First-principles data

When Sr3Ru2O7 (I4/mmm) (+1% biaxial strain in the (110) plane) is calculated with PBEsol (remark: doubtful), the V/N is 12.9 Å³/atom. As measured, unstrained Sr3Ru2O7 (I4/mmm) has a volume of 12.96 Å³/atom (diffraction). When MgSc2O4 (Cmce) (keeping the MgLu2O4 lattice) is calculated with mBEEF (remark: doubtful), the direction-averaged hole mass mh (harmonic mean) is 1.271 m0. When Nb5B6 (Cmmm) (uniaxially strained by +1.5% along [010], zero transverse strain) is calculated with PBEsol, the electronic DOS in a window of about ±0.4 eV centered on the Fermi energy is 0.295 states/eV per atom, the strain energy Es is 3.911 meV atom⁻¹ and the uniaxial stress (tension positive) is 7.958 GPa. We ran r²SCAN+D3(BJ) on C16H14IN3S2 (P1) and found that its ΔEf is 0.00 eV atom⁻¹. We ran r2SCAN on Sc2AgZn (Pmma) (+1.5% biaxial strain parallel to (001), zero out-of-plane strain) and found that its average nearest-neighbour interatomic distance is 2.915 Å, its shortest Zn nearest-neighbour distance is 2.882 Å and its maximum first-shell bond length around zinc is 3.445 Å. We ran PET-OMAD-S (machine-learned potential) on Sc2AuAg (Pmma) and found that its ΔEf is -0.46 eV atom⁻¹. When Hf3V2C2N3 (R3m) is calculated with MACE-MPA-0 (machine-learned potential), the frequency of the lowest Γ-point optical mode (negative values denote imaginary frequencies) is 73.97 cm⁻¹. We ran r2SCAN on In6Se5 (C2/m) and found that its V/N is 26.5 Å³/atom. When CdSr2RhO5 (Immm) is calculated with LAK, the computed electronic band gap is 0.00 eV. When PdPtCu2O4 (P2/m) (ε_[001] = -2%, uniaxial) is calculated with r²SCAN+rVV10, the electronic DOS in a window of about ±0.2 eV centered on the Fermi energy is 0.696 states/eV per atom. When TaTiRh2 (P4/mmm) is calculated with PBEsol, the ΔEf is -0.53 eV atom⁻¹. When VCr7 (I4/mmm) (pressure: 2 GPa) is calculated with HISS, the computed electronic band gap is 0.00 eV. When δ-AuSn (P63/mmc) (-2% biaxial strain in the (0001) plane) is calculated with CHGNet 0.3.0 (machine-learned potential), the strain energy Es is 1.904 meV atom⁻¹ and the mean in-plane stress (negative in compression) is -0.626 GPa. When Hg4SSe2Te (P-4m2) is calculated with Stillinger-Weber (force field), the frequency of the lowest Γ-point optical mode (negative values denote imaginary frequencies) is 41.34 cm⁻¹. When Pb6CdS7 (I4/mmm) ((001) biaxial strain, ε = +1%) is calculated with r2SCAN, the length of lattice vector a is 4.243 Å, the c is 41.18 Å, the ρ is 7.077 g/cm^3, the average nearest-neighbour interatomic distance is 2.768 Å, the shortest Cd nearest-neighbour distance is 2.600 Å and the maximum first-shell bond length around cadmium is 3.000 Å. When HfTi3V8N4 (I4mm) is calculated with PBEsol, the ΔEf is -0.99 eV atom⁻¹. When mercury selenide (HgSe) (I4/mmm) is calculated with LDA, the ΔEf is -0.07 eV atom⁻¹. As measured, HgSe (sphalerite, F-43m) has a formation enthalpy of -59.413 kJ/mol (298 K). We ran PBEsol+DMFT on NiC2O4 (P21/c) and found that its maximum PM-phase persistent d-shell moment is 1.877 μB and its maximum equal-time d-shell moment is 1.911 μB. When ScInAl2O6 (P-3m1) is calculated with LAK, the V/N is 10.8 Å³/atom. When Li2Ge2Te3 (C2/m) is calculated with r2SCAN, the median photon energy of the optical transitions is 2.195 eV. We ran rVV10 on C14H14Cl2ZnN2O (P-1) and found that its computed electronic band gap is 1.83 eV. When Cs2Cu2HfSe4 (C2) is calculated with HSE12s (remark: doubtful: it includes the strain energy of another functional's geometry), the energy measured from that of the C222 ordering with an unlike-pair fraction of 100% is 134.4 meV atom⁻¹. When HfTiSe4 (C2/m) is calculated with r²SCAN+rVV10, the V/N is 23.7 Å³/atom. When Ca3Ga2O6 (I4/mmm) (+2% uniaxial strain along [100]) is calculated with evGW0@r²SCAN, the R at 589 nm is 8.841 %, the refractive index at 589 nm is 1.846, the extinction coefficient at 589 nm is 0.000, the refractive index at 193 nm is 2.141 and the extinction coefficient at 193 nm is 0.185. We ran r2SCAN on Au5In (P4/mmm) and found that its ρ is 16.51 g/cm^3, its length of lattice vector a is 3.595 Å and its c is 8.559 Å. We ran GW (G₀W₀@HSE06) on SrSn2Te3 (Immm) and found that its computed electronic band gap is 0.95 eV. When MgPb2ZnS4 (I-4) is calculated with HSE06, the ΔEf is -0.75 eV atom⁻¹. When Ba5Ga5Sn (P-6m2) (+3.6% biaxial strain in the (0001) plane) is calculated with LDA, the computed electronic band gap is 0.00 eV. We ran HSE06 on Fe2AgSe2 (I4/mmm) and found that its maximum spin magnetic moment on a single atom is 3.006 μB. We ran r2SCAN on face-centered cubic tantalum and found that its electronic DOS in a window of about ±0.2 eV centered on the Fermi energy is 1.107 states/eV per atom, its Fermi-surface average of vF is 5.850 10⁵ m/s and its relative energy E_rel (reference: Pm-3n structure) is 229.0 meV atom⁻¹. When bismuth phosphate (BiPO4) (I41/a) is calculated with HSE06, the ΔEf is -1.98 eV atom⁻¹. In experiments on BiPO4 (monoclinic, P21/c), the formation enthalpy is -1173 kJ/mol. When Mn2CoPt2Pd3 (Amm2) (pressure: 20 GPa) is calculated with PBEsol, the V/N is 12.7 Å³/atom.